Q: What does PBE0 give for Cu2NiSiO4 (P2/m) (+0.8% uniaxial strain along [001])?
A: The min. optical phonon freq. at Γ (imag. as negative) is 109.2 cm^-1.

Task: estimate the evGW0@r2SCAN result for In2TlCsCl4 (P2/m, monoclinic).
Answer: computed bandgap 4.07 eV

Task: estimate the HSE12s result for AlSr2O4 (I4/mmm, tetragonal).
Answer: polycrystalline shear modulus in the Voigt-Reuss-Hill approximation 65.98 GPa, polycrystalline Young's modulus (Hill) 168.4 GPa, elastic modulus C11 191.5 GPa, elastic modulus C12 90.84 GPa, elastic modulus C13 81.96 GPa and elastic modulus C33 240.2 GPa

Task: estimate the HSE06 hybrid DFT result for PdRb2OSe (Imm2, orthorhombic) (+1.8% shear strain between [010] and [001]).
Answer: min. optical phonon freq. at Γ (imag. as negative) 46.34 cm^-1

Q: What does rVV10 give for Mo3Se3S2Te (P1, triclinic)?
A: The volume per atom is 21.8 Å^3/atom.

Task: estimate the HSE06 hybrid DFT result for GaAlTe3 (Cc, monoclinic) (+2% biaxial strain in the (100) plane, other dimensions held).
Answer: computed bandgap 1.22 eV

Task: estimate the HSE06 hybrid DFT result for Y4C2SbP (P-6m2, hexagonal) (on the lattice of Sc4C2SbP).
Answer: DOS near EF (about ±0.2 eV) 0.255 states/eV per atom

Task: estimate the PBEsol+DMFT result for B2 MnPd (Pm-3m) (-1% biaxial strain in the (110) plane) (remark: not the ground state).
Answer: maximum dynamically screened moment of a d shell in the paramagnetic state 3.970 μB and largest instantaneous d-shell moment m_inst 4.047 μB

Q: What does DFT (PBEsol) give for NiK2Sr2O2S2 (I4/mmm, tetragonal)?
A: The bulk modulus K is 59 GPa.

Task: estimate the HISS result for CoFeCrSi (F-43m, cubic).
Answer: net spin moment 1.59 μB per atom
Experiment gives CoFeCrSi (alloy, Fm-3m) a saturation moment per atom of 0.705 μB (saturation magnetization).

Q: What does r2SCAN+D3(BJ)-ATM give for NaLaSeS (C2/m) (remark: doubtful: it includes the strain energy of another functional's geometry)?
A: The heat of formation is -2.11 eV atom⁻¹.

Q: What does r2SCAN meta-GGA give for CuZrSn (P63mc)?
A: The heat of formation is -0.43 eV atom⁻¹.